With mBJ, we obtain for WMoSSe3 in Pm (-1.6% uniaxial strain along [010]) a hole effective mass (harmonic mean over directions) of 0.965 m_0. Calculations on Mn2Fe3Ga3 in Pmmm with DFT-PBEsol yield a volume of 12.2 Å³ per atom. Calculations on hexagonal Zr6AlGaP in #174 with DFT-PBEsol yield a volume of 19.6 Å³ per atom. With MACE-MPA-0 (machine-learned potential), we obtain for SrSc2TiO6 in P4/mmm a volume of 12.9 Å³ per atom. With PBEsol+DMFT, we obtain for orthorhombic Co3Pt2PdNi2 in #47 a maximum PM-phase persistent d-shell moment of 1.429 μB, a largest instantaneous d-electron local moment of 1.832 μB and a m*/m_band of 3.084. Calculations on Rb2Sb2TeSe3 in P1 with DFT-HSE06 yield an a of 6.909 Å, a b of 7.252 Å, a cell parameter along the c axis of 7.366 Å, a density of 4.066 g cm⁻³ and an average nearest-neighbor distance of 2.813 Å. Calculations on tetragonal Sc4ZrAg in #123 (+2.4% biaxial strain in the (001) plane, other dimensions held) with r²SCAN+SOC yield a density of states within about 0.2 eV of the Fermi energy of 1.402 states/eV per atom. Calculations on tetragonal Pt12CoNi2 in #87 with DFT (LDA) yield a density of states within about 0.4 eV of the Fermi energy of 1.510 states/eV per atom, a spin polarization around the Fermi energy of -17.20 % and a maximum site-projected spin moment of 1.864 μB. Calculations on Nb8Re in I4/mmm with rMS-RPBEl yield a density of states within about 0.2 eV of the Fermi energy of 1.147 states/eV per atom. With DFT-r2SCAN, we obtain for tetragonal Mn8Ga in #139 a volume of 10.9 Å³ per atom. Calculations on Pb3Ge5Se2Te6 in Cm (+0.5% uniaxial strain along [100]) with DFT (LDA) yield a theoretical smallest valence-to-conduction band gap at the same k-point of 0.503 eV. With vdW-DF-cx, we obtain for trigonal Zr5S4Se6 in #156 (remark: doubtful: it includes the strain energy of another functional's geometry) a formation enthalpy of -1.58 eV/atom. Calculations on tetragonal Ba8LaYSe10 in #75 with DFT-r2SCAN yield a volume of 34.1 Å³ per atom. With SCAN+rVV10, we obtain for WFeNi6 in P4/mmm a magnetization M of 0.67 Bohr magnetons per atom. With DFT-r2SCAN, we obtain for hexagonal Sc2PSb in #194 a formation enthalpy of -1.40 eV/atom. Calculations on tetragonal Sr2RuPt3Si4 in #115 with DFT-HSE06 yield a density of states within about 0.2 eV of the Fermi energy of 0.303 states/eV per atom, a Hill shear modulus of 63.64 GPa, an E_VRH of 163.3 GPa, an elastic constant C11 of 218.4 GPa, an elastic constant C12 of 98.13 GPa and an elastic constant C13 of 86.89 GPa. Calculations on tetragonal GdCoIn5 in #123 with LDA+U yield a magnetization M of 1.01 Bohr magnetons per atom. With SevenNet-0 (machine-learned potential), we obtain for Cs5KAs2 in P-6m2 a Hill shear modulus of 3.73 GPa, an E_VRH of 9.96 GPa, an elastic constant C11 of 16.09 GPa, an elastic constant C12 of 10.96 GPa, an elastic constant C13 of 6.51 GPa and an elastic constant C33 of 12.74 GPa. Calculations on orthorhombic SnBr2 (tin(II) bromide) in #62 (-3% uniaxial strain along [001]) with DD-r²SCANH yield a theoretical band gap Eg of 3.55 eV. When unstrained SnBr2 (Pnma) is measured, the band gap is 3.4 eV (powder, 300 K, diffuse reflectance). With MACE-MPA-0 (machine-learned potential), we obtain for monoclinic PbGe3SSe3 in #8 (-1.5% uniaxial strain along [010]) a volume of 24.8 Å³ per atom. With SevenNet-0 (machine-learned potential), we obtain for tetragonal TaMo7 in #123 (-2.4% uniaxial strain along [110]) an E(ε) − E(0) of 3.680 meV/atom and a uniaxial stress (+ tensile, − compressive) of -3.024 GPa. With PET-OMat-S (machine-learned potential), we obtain for rhombohedral Rh4Fe in #166 a lowest optical phonon frequency at Γ (imaginary shown as negative) of 72.12 cm⁻¹. Calculations on orthorhombic TaPtTe5 in #63 (+3% biaxial strain in the (010) plane) with r²SCAN+D3(BJ) yield a volume of 29.1 Å³ per atom. Calculations on rhombohedral NaBe4P3 in #166 with DFT-HSE06 yield a theoretical band gap Eg of 1.47 eV.